At the r2SCAN+SOC level, HfCo3 intermetallic (space group Pm-3m) (on the lattice of HfIr3) shows a net moment of 0.8 μB/atom. In the lab, unstrained HfCo3 (C15, Fd-3m) shows a saturation moment per atom of 0.09 μB. At the PET-OMAD-S (machine-learned potential) level, ordered Cs0.5Rb0.5SnBr3 (space group R32) shows a volume of 37 Å³/atom. According to rev-vdW-DF2, Y2Sc (space group Cmcm) (on the lattice of La2Sc) has a density of states within about 0.4 eV of the Fermi level of 1.899 states/eV per atom. At the DFT (LDA) level, Cu2 Ge1 O4 (space group Fddd) (+2% biaxial strain in the (110) plane, other dimensions held) shows a net moment of 0.0 μB/atom. According to DFT-PBEsol, Pb2 S2 Se1 Zn1 (space group C2/c) has a density of 7.362 g/cm³, a mean distance to the nearest neighbour of 2.589 Å, a lattice constant a of 6.871 Å, a lattice constant b of 12.82 Å, a lattice constant c of 7.027 Å and a β of the conventional cell of 114.8 °. At the r2SCAN+D3(BJ) level, gamma-Mg2SiO4 (remark: doubtful: it includes the strain energy of another functional's geometry) shows an energy of formation of -3.1 eV/atom. In the lab, Mg2SiO4 (Fd-3m) shows a formation enthalpy of -513.3 kcal/mol (spinel, 298 K). At the DFT (LDA) level, K2Li2ZrTe4 (space group C222) shows a volume of 31 Å³/atom. At the DFT-PBEsol level, the hafnium vanadium boride HfVB4 (space group Pmmm) (1 + 1 superlattice) shows a volume of 9 Å³/atom. According to DFT-HSE06, SrPbF6 (space group Fm-3m) has a calculated band gap of 6.1 eV. According to DFT-r2SCAN, TiAuAl intermetallic (space group P-6m2) has a calculated band gap of 0.0 eV. At the DFT-PBEsol level, the barium copper oxide BaCu2O2 (space group I41/amd) (remark: without LO-TO splitting) shows a top optical phonon of 610 cm-1. At the DFT-HSE06 level, RuTi intermetallic (space group R-3m) shows a calculated band gap of 0.0 eV. Experiment gives RuTi (B2, Pm-3m) a band gap of 0 eV (a metal, no gap). According to DFT-HSE06, O5 S1 W2 (space group P4mm) has a calculated band gap of 1.6 eV. According to DFT-PBEsol, Ti3Pd5 intermetallic (space group P4/mmm) (+1.6% biaxial strain in the (110) plane, other dimensions held) (remark: without LO-TO splitting) has a top optical phonon of 251 cm-1. At the DFT-HSE06 level, Pb3 S1 Sn1 Te3 (space group R3m) (+1% uniaxial strain along [0001]) shows a calculated smallest direct gap of 0.938 eV, an energy relative to the unstrained cell of 0.296 meV/atom and a uniaxial stress, positive in tension of 0.280 GPa. At the r2SCAN+SOC level, ordered In0.4Al0.6As0.4Sb0.6 (space group R3m) shows a volume of 29 Å³/atom. At the DFT-PBEsol level, the calcium indium lead bromide CaIn2PbBr6 (space group R3) (+3% uniaxial strain along [0001], other dimensions held) (remark: without LO-TO splitting) shows a top optical phonon of 171 cm-1. At the GAM level, Al1 B2 P4 Sb1 (space group Pm) shows a volume of 16 Å³/atom. According to DFT-HSE06, Al4 As4 B1 Sb1 (space group I-4m2) (+1.5% shear strain between [100] and [001]) has a mean distance to the nearest neighbour of 2.395 Å, a shortest distance from B to its first shell of neighbours of 2.245 Å and a longest distance from B to its first shell of neighbours of 2.273 Å. According to DFT-r2SCAN, the beryllium lithium tin sulfide BeLi2SnS4 (space group I-4) has a static permittivity of 7. At the PET-MAD-S 1.6 (machine-learned potential) level, Ag1 Ga2 Sb1 Se2 (space group I-4m2) (remark: without LO-TO splitting) shows a top optical phonon of 237 cm-1. According to DFT-PBEsol, GaIn4P2As3 (space group Imm2) has an elastic Debye temperature of 272.2 K. At the TM level, TaPd6Al intermetallic (space group P4/mmm) shows a volume of 15 Å³/atom. At the r2SCAN+D4 level, the cadmium mercury zinc selenide CdHgZn5Se7 (space group R3m) shows a volume of 24 Å³/atom. According to rVV10, Cu2 N1 S8 Sb1 (space group C2) has a volume of 23 Å³/atom. At the DFT-HSE06 level, the strontium aluminum vanadium oxide Sr2AlVO6 (space group Fm-3m) (on the lattice of Sr2AlTaO6) shows a calculated band gap of 2.5 eV. According to DD-PBE0, the magnesium nitride Mg3N2 (space group R-3c) (+1% uniaxial strain along [0001]) has a calculated band gap of 2.4 eV. When unstrained Mg3N2 (Ia-3) is measured, the band gap is 2.8 eV. At the DFT-PBEsol level, MnTiF6 (space group P-1) shows a volume of 15 Å³/atom. At the rSCAN level, HgSnBiAs (space group I212121) shows a density of states within about 0.4 eV of the Fermi level of 0.184 states/eV per atom. According to PET-OMat-S (machine-learned potential), TiMoRu6 intermetallic (space group P4/mmm) has a shear modulus (Hill average) of 112.7 GPa, a Young's modulus (Hill average) of 294.0 GPa, an elastic constant C11 of 351.4 GPa, an elastic constant C12 of 199.4 GPa, an elastic constant C13 of 203.0 GPa and an elastic constant C33 of 342.9 GPa. According to DFT-PBEsol, the cobalt indium silicide CoInSi (space group P21/m) (+3% biaxial strain in the (010) plane) (remark: without LO-TO splitting) has a top optical phonon of 408 cm-1. According to HSEsol, Mg3Pt2ZnGa3 intermetallic (space group P-62m) has a density of states within about 0.2 eV of the Fermi level of 0.233 states/eV per atom.